Calculated properties

tetragonal Y2PtZn (P4/mmm, tetragonal) was studied in r²SCAN, where its density of states N(E) averaged over approximately EF ± 0.2 eV equals 0.529 states/eV per atom, its average vF equals 5.145 10⁵ m/s, its G_VRH equals 39.16 GPa, its E_VRH equals 101.8 GPa, its second-order elastic constant C11 equals 141.5 GPa and its second-order elastic constant C12 equals 66.95 GPa.
orthorhombic CTe2 (Cmce, orthorhombic) (4 GPa) was studied in HSE06+D3(BJ), where its density of states N(E) averaged over approximately EF ± 0.2 eV equals 0.089 states/eV per atom.
Within GGA-PBEsol, rhombohedral Cu5Ge (R32, rhombohedral) (+1.5% uniaxial strain parallel to [11-20]) is found to have a density of states N(E) averaged over approximately EF ± 0.2 eV of 0.282 states/eV per atom, an E(ε) − E(0) of 1.098 meV/atom and a stress along the uniaxial loading direction (positive for tension) of 1.971 GPa.
Within r2SCAN+SOC, hexagonal Nb2CrB6 (P6/mmm, hexagonal) is found to have a density of states N(E) averaged over approximately EF ± 0.2 eV of 0.309 states/eV per atom, a largest local magnetic moment (spin contribution) of 2.353 μB and a maximum absolute local orbital moment of 0.003 μB.
Within r²SCAN, TiAl3-type VPt3 (+1.5% (100) biaxial strain, out-of-plane dimension fixed) is found to have a density of states N(E) averaged over approximately EF ± 0.2 eV of 0.780 states/eV per atom, an average vF of 3.931 10⁵ m/s, a near-EF spin polarization of 45.00 %, a largest local magnetic moment (spin contribution) of 1.378 μB, an E(ε) − E(0) of 10.92 meV/atom and a direction-averaged in-plane stress σip (positive for tension) of 7.727 GPa. When unstrained VPt3 (phase not stated) is measured, the ordered moment is 1 μB (for V, 1.7 K, atomically ordered).
WN (F-43m) was studied in LAK, where its density of states N(E) averaged over approximately EF ± 0.2 eV equals 0.909 states/eV per atom and its average vF equals 4.675 10⁵ m/s.
rhombohedral CrZnO2 (R-3m, rhombohedral) (fixed MoZnO2 cell) was studied in GGA-PBEsol, where its density of states N(E) averaged over approximately EF ± 0.2 eV equals 0.575 states/eV per atom, its average vF equals 2.316 10⁵ m/s, its near-EF spin polarization equals 81.49 % and its largest local magnetic moment (spin contribution) equals 2.290 μB.
tetragonal LaBiS (P4/nmm, tetragonal) (biaxially strained by -0.8% in the (001) plane) was studied in GGA-PBEsol (remark: doubtful: the k-mesh, or the interpolation on it, may be too coarse), where its density of states N(E) averaged over approximately EF ± 0.2 eV equals 0.115 states/eV per atom.
rhombohedral Al2B2N3As (R3m, rhombohedral) (fixed Ga2B2N3As cell) was studied in GGA-PBEsol, where its density of states N(E) averaged over approximately EF ± 0.2 eV equals 0.079 states/eV per atom.
tetragonal BaYMn4P4 (P4/mmm, tetragonal) (1.5 GPa) was studied in LDA, where its density of states N(E) averaged over approximately EF ± 0.2 eV equals 0.883 states/eV per atom, its near-EF spin polarization equals -14.69 % and its largest local magnetic moment (spin contribution) equals 0.390 μB.
rhombohedral Nb3Cr3Ge2 (R32, rhombohedral) was studied in GGA-PBEsol, where its density of states N(E) averaged over approximately EF ± 0.2 eV equals 0.520 states/eV per atom.
Within WC, gamma′-Co4N (4 GPa) is found to have a density of states N(E) averaged over approximately EF ± 0.2 eV of 1.330 states/eV per atom, a near-EF spin polarization of -78.73 % and a largest local magnetic moment (spin contribution) of 1.898 μB. When Co4N (Pm-3m) is measured, the ordered moment is 1.43 μB (film, for Co, 300 K, XMCD).
tetragonal CaMgNiGa2 (P4/mmm, tetragonal) was studied in GGA-PBEsol, where its density of states N(E) averaged over approximately EF ± 0.2 eV equals 0.507 states/eV per atom.
Within optPBE-vdW, hexagonal Mn3Fe (P63/mmc, hexagonal) is found to have a density of states N(E) averaged over approximately EF ± 0.2 eV of 1.266 states/eV per atom.
Within LDA, cubic Pt7In (Fm-3m, cubic) (fixed Hg7In cell) is found to have a density of states N(E) averaged over approximately EF ± 0.2 eV of 2.572 states/eV per atom.
Within GGA-PBEsol, monoclinic PtIrGeSi (Pm, monoclinic) is found to have a density of states N(E) averaged over approximately EF ± 0.2 eV of 0.153 states/eV per atom.
Within WC, orthorhombic Ag6InGe (Fmmm, orthorhombic) is found to have a density of states N(E) averaged over approximately EF ± 0.2 eV of 0.296 states/eV per atom.
Within r²SCAN, Y2Ni3ZnGe4 (P-4m2) is found to have a density of states N(E) averaged over approximately EF ± 0.2 eV of 0.350 states/eV per atom.
tetragonal Zr5Te4 (I4/m, tetragonal) (biaxially strained by +1.6% in the (001) plane) was studied in OFR2, where its density of states N(E) averaged over approximately EF ± 0.2 eV equals 0.666 states/eV per atom.
tetragonal TaS2 (P42/mnm, tetragonal) was studied in GGA-PBEsol, where its density of states N(E) averaged over approximately EF ± 0.2 eV equals 0.457 states/eV per atom.
Within r²SCAN, monoclinic B4N2PSb (Cm, monoclinic) is found to have a density of states N(E) averaged over approximately EF ± 0.2 eV of 0.132 states/eV per atom.
Ba2CuO3 (Immm) (+2.4% biaxial strain in the (001) plane) was studied in GGA-PBEsol, where its density of states N(E) averaged over approximately EF ± 0.2 eV equals 0.117 states/eV per atom, its E(ε) − E(0) equals 8.123 meV/atom and its direction-averaged in-plane stress σip (positive for tension) equals 3.308 GPa.
Within LAK, TaNb9 (P4/mmm) (+1% biaxial strain in the (001) plane) (remark: doubtful: the k-mesh, or the interpolation on it, may be too coarse) is found to have a density of states N(E) averaged over approximately EF ± 0.2 eV of 1.482 states/eV per atom.
Within GGA-PBEsol, rhombohedral Sc4Ag2MgAl (R-3m, rhombohedral) (+1.5% uniaxial strain parallel to [11-20]) is found to have a density of states N(E) averaged over approximately EF ± 0.2 eV of 1.068 states/eV per atom, an E(ε) − E(0) of 1.187 meV/atom and a stress along the uniaxial loading direction (positive for tension) of 1.288 GPa.
hexagonal CrPdP (P-62m, hexagonal) (magnetic ordering: UUD) was studied in HSE, where its density of states N(E) averaged over approximately EF ± 0.2 eV equals 0.313 states/eV per atom, its near-EF spin polarization equals 11.09 % and its largest local magnetic moment (spin contribution) equals 3.326 μB.
trigonal Ir2Pt (P-3m1, trigonal) was studied in GGA-PBEsol, where its density of states N(E) averaged over approximately EF ± 0.2 eV equals 1.145 states/eV per atom, its average vF equals 4.846 10⁵ m/s, its G_VRH equals 170.8 GPa, its E_VRH equals 440.9 GPa, its second-order elastic constant C11 equals 602.9 GPa and its second-order elastic constant C12 equals 244.9 GPa.
hexagonal Sr2PtCu (P63/mmc, hexagonal) (biaxially strained by +1.5% in the (0001) plane) was studied in r²SCAN, where its density of states N(E) averaged over approximately EF ± 0.2 eV equals 0.662 states/eV per atom, its E(ε) − E(0) equals 4.425 meV/atom and its direction-averaged in-plane stress σip (positive for tension) equals 1.471 GPa.
orthorhombic Hf3InP (Cmcm, orthorhombic) (+2.4% uniaxial strain parallel to [010]) was studied in r²SCAN, where its density of states N(E) averaged over approximately EF ± 0.2 eV equals 0.653 states/eV per atom.
tetragonal Sc5Fe4Pd (P4/mmm, tetragonal) was studied in r²SCAN, where its density of states N(E) averaged over approximately EF ± 0.2 eV equals 0.684 states/eV per atom, its near-EF spin polarization equals -17.16 % and its largest local magnetic moment (spin contribution) equals 2.531 μB.
tetragonal Ti2NiZn5 (I4/mmm, tetragonal) (biaxially strained by -1% in the (110) plane) was studied in HSE, where its density of states N(E) averaged over approximately EF ± 0.2 eV equals 0.476 states/eV per atom, its E(ε) − E(0) equals 0.998 meV/atom and its direction-averaged in-plane stress σip (positive for tension) equals -1.063 GPa.
Within r2SCAN-L, CaAgSe2 (P4/mmm) is found to have a density of states N(E) averaged over approximately EF ± 0.2 eV of 0.401 states/eV per atom and an average vF of 5.723 10⁵ m/s.
Within TPSS, Nb4LiAlC2 (P-6m2) (on the lattice of Nb4ZnAlC2) is found to have a density of states N(E) averaged over approximately EF ± 0.2 eV of 0.603 states/eV per atom.